DFT results

Task: estimate the OFR2 result for SrRuO₃ (Imma).
Answer: density of states within about 0.4 eV of the Fermi level 0.412 states/eV per atom, spin polarisation near the Fermi level -40.62 % and largest spin moment on one atom 1.359 μB
Experiment gives SrRuO3 (Pnma) an ordered moment of 1.4 μB (for Ru, neutron powder diffraction).

Q: What does r2SCAN meta-GGA give for Ni₂GaGeO₆ (R3)?
A: The lattice constant a is 4.936 Å and the lattice constant c is 13.33 Å.

Q: What does r2SCAN meta-GGA give for ZrTi2Ir (Ama2) (remark: doubtful: the cell and its end members may not have kept one structure)?
A: The energy of mixing from Ti3Ir and Zr3Ir in the Pm-3n structure is 45.13 meV/atom.

Task: estimate the DFT (PBEsol) result for Cu₃Au₅In (Cm).
Answer: density of states within about 0.4 eV of the Fermi level 0.296 states/eV per atom

Q: What does r2SCAN+rVV10 give for the (100) surface plane of FePtCu₂ (I-4m2) (5.5 Å film)?
A: The density of states within about 0.2 eV of the Fermi level is 0.648 states/eV per atom, the spin polarisation near the Fermi level is -45.22 % and the largest spin moment on one atom is 3.474 μB.

Task: estimate the DFT (PBEsol) result for K5RbBr6 (Cm) (remark: doubtful).
Answer: hole mass (harmonic mean over directions) 1.420 m_e

Task: estimate the r2SCAN meta-GGA result for a (001) thin film of CsHg₂GaSe₄ (about 9 Å thick (on the ordered crystal's own axes), with Zn for the outermost Hg).
Answer: electron affinity 3.77 eV

Q: What does r2SCAN meta-GGA give for the (100) surface plane of MnFeHfSi₂ (I-4m2) (5.5 Å film) (remark: doubtful)?
A: The work function is 4.57 eV.

Q: What does DFT (PBEsol) give for Cs₂CuMnI₅Cl (Fmm2)?
A: The mean electron effective mass is 0.54 electron masses.

Q: What does r2SCAN+D3(BJ) give for Ca₃Mg₇Zn₄ (C2/m)?
A: The density of states within about 0.4 eV of the Fermi level is 0.513 states/eV per atom.

Q: What does DFT (PBEsol) give for Sn substituting for Ta (SnTa) in double perovskite Sr₂AlTaO₆ (1 in 4) (remark: doubtful)?
A: The net spin moment of the cell is 0.289 μB and the largest spin moment on one atom is 0.025 μB.

Q: What does HSE06 hybrid DFT give for Zn substituting for Al (ZnAl) in Ag₂CuAl (P4mm) (1 in 8)?
A: The density of states within about 0.4 eV of the Fermi level is 0.225 states/eV per atom.

Task: estimate the HSE06 hybrid DFT result for the (110) surface of Na3BrI2 (I4/mmm) (6.3 Å film).
Answer: mean distance to the nearest neighbour 3.021 Å, distance between the film's outermost nuclei 3.531 Å and shortest distance between two atoms 2.892 Å

Q: What does r2SCAN meta-GGA give for the neutral In vacancy (VIn) in Sc₃Ir₂In₃ (P-62m) (24-atom cell, from the pure elements)?
A: The formation energy is 1.88 eV.

Task: estimate the r2SCAN+rVV10 result for the (001) surface plane of KFeCl₄ (P2₁/c) (14.6 Å film).
Answer: net magnetic moment 0.83 μB per atom

Task: estimate the DFT-LDA result for the (101) surface plane of ScZr₄In₅ (P4/mmm) (9.3 Å film).
Answer: work function 4.00 eV

Task: estimate the DFT (PBEsol) result for the (11-20) surface plane of InAl₃PAs₃ (R3m) (8.1 Å film).
Answer: electron affinity 4.24 eV

Q: What does HSE06 hybrid DFT give for Br substituting for Cl (BrCl) in Na₃InCl₆ (R-3) (1 in 18)?
A: The calculated widest gap near the Fermi level is 4.692 eV and the calculated gap between filled and empty levels is 4.692 eV.

Task: estimate the r2SCAN+D3(BJ) result for Sn substituting for Al (SnAl) (site 1 of 5) in Ti₃Ru₈Al₅ (I4mm) (1 in 10).
Answer: substitution energy 0.92 eV

Task: estimate the r2SCAN+SOC result for W substituting for Zr (WZr) in YSc₂ZrSb₂ (I4mm) (1 in 5).
Answer: density of states within about 0.4 eV of the Fermi level 0.884 states/eV per atom

Task: estimate the DFT (PBEsol) result for Zr substituting for La in NaLa2FeO6 (R-3) (1 in 6).
Answer: calculated widest gap near the Fermi level 1.000 eV and calculated gap between filled and empty levels 0.000 eV

Task: estimate the r2SCAN meta-GGA result for the (101) surface plane of Rb₂TeBr₆ (I4/m) (12.4 Å film).
Answer: surface energy 0.07 J/m²

Q: What does r2SCAN meta-GGA give for the (100) surface plane of Sc₂Cu₂In (P4/mbm) (7.1 Å film)?
A: The work function is 3.55 eV.

Q: What does r2SCAN meta-GGA give for MgHf₄Zr₅ (P4/mmm)?
A: The density of states within about 0.2 eV of the Fermi level is 1.224 states/eV per atom.

Task: estimate the r2SCAN+rVV10 result for the (001) surface plane of Ta₂TiO₆ (P4₂/mnm) (4.4 Å film).
Answer: electron affinity 3.27 eV

Task: estimate the r2SCAN meta-GGA result for Y₃Al₂S₆ (C2/m).
Answer: volume 20.4 Å³ per atom

Q: What does vdW-DF-cx give for the (110) surface plane of ScZrRuGa (P4mm) (11.5 Å film)?
A: The density of states within about 0.2 eV of the Fermi level is 0.666 states/eV per atom.

Q: What does HSE06 hybrid DFT give for the (11-20) surface of NaLuPo2 (R-3m) (4.4 Å film)?
A: The calculated band gap is 2.40 eV.

Task: estimate the DD-r2SCANH result for S substituting for Cl (SCl) (6-fold site) in RbCl₂ (I4/mmm) (1 in 20).
Answer: calculated gap between filled and empty levels 3.094 eV, net spin moment of the cell 1 μB and largest spin moment on one atom 0.432 μB

Task: estimate the DFT-LDA result for the (110) surface plane of Zr₄CN₃ (P4/mmm) (9.2 Å film) (remark: doubtful: it includes the strain energy of another functional's geometry).
Answer: surface energy 1.85 J/m²

Q: What does BEEF-vdW give for Ir4Sn3Pb (Imm2)?
A: The volume is 20.7 Å³ per atom.

Q: What does HSE06 hybrid DFT give for Co₃Ag₂PdSb₆ (R-3)?
A: The calculated band gap is 0.00 eV.